First-principles data

[DFT (r2SCAN)] Bi13O20 (space group P23): atomic volume = 16.7 A^3/atom [measured: Bi13O20 (I23): volume = 16.32 Å³/atom (diffraction)]
[DFT (r2SCAN)] uranium tantalum carbide UTaC2 (space group P6_3/mmc): theoretical density = 14.27 g/cm^3, energy relative to the most stable decomposition products = 37 meV/atom, cohesive energy = 7.73 eV per atom, DOS(EF) = 0.62 per eV per atom
[r2SCAN+rVV10] lead magnesium selenide Pb4MgSe5 (space group C2/m): modulus of rigidity = 29 GPa, elastic modulus (E) = 74 GPa
[r2SCAN+rVV10] PbAsO2I(010) surface (space group Cc), against: water: semilocal ionization energy = 6.27 eV, semi-local DFT electron affinity (EA) = 4.03 eV
[RPBE] YPd4Cu6Au2 (space group Immm), (001) surface: O adsorption energy (RPBE) = 0.33 eV, CO adsorption energy (RPBE) = -1.02 eV, RPBE adsorption energy of O relative to that of CO = 1.35 eV
[DFT (r2SCAN)] Y6Ge4SiTe (space group P21/m): modulus of rigidity = 50 GPa, elastic modulus (E) = 123 GPa
[r2SCAN+U] vanadium oxide V5O12 (space group P2_1/c) (remark: the magnetic order is undecided): magnetic moment per atom = 0.06 μ_B/atom
[hybrid DFT (HSE06)] Sr3SiO (space group P6_3/m): magnetic moment per atom = 0.00 μ_B/atom
[r2SCANh] Zn8Ta7O27NS (space group P1): formation energy from the elements = -2.36 eV per atom
[DFT (r2SCAN)] titanium boride TiB2 (space group I4_1/amd): atomic volume = 8.4 A^3/atom [measured: TiB2 (P6/mmm): volume = 8.55 Å³/atom (diffraction)]
[DFT (r2SCAN)] barium sulfide BaS2 (space group C2/c): atomic volume = 29.8 A^3/atom [measured: volume = 29.04 Å³/atom (diffraction)]
[r2SCAN+rVV10] Bi12SbO20 (space group I23): calculated minimum direct band gap = 0.56 eV
[r2SCAN+rVV10] thallium vanadium oxide TlVO3 (space group P2_1/m): modulus of rigidity = 22 GPa, elastic modulus (E) = 55 GPa
[DFT (r2SCAN)] bismuth oxide Bi2O3 (space group P-42_1c), face: (2 0 1): surface energy γ of the (201) face with its energetically favored termination = 0.53 J/m²
[hybrid DFT (HSE06)] Ruddlesden-Popper SnBa2O4: calculated electronic band gap = 4.46 eV
[DFT (r2SCAN)] TiHfSiN4(110) surface (space group P4_122): surface energy per unit area = 1.58 J/m²